Compound	Symmetry	Functional	Remark	Magnetic moment per atom [μ_B/atom]	measured
L10 PdFe	P4/mmm	GAM	not the ground state	0.00	Fe0.5Pd0.5 (alloy, Fm-3m): saturation moment per atom 1.586 μB
GdNbO4	C2/c, No. 15	PBEsol	-	1.17	-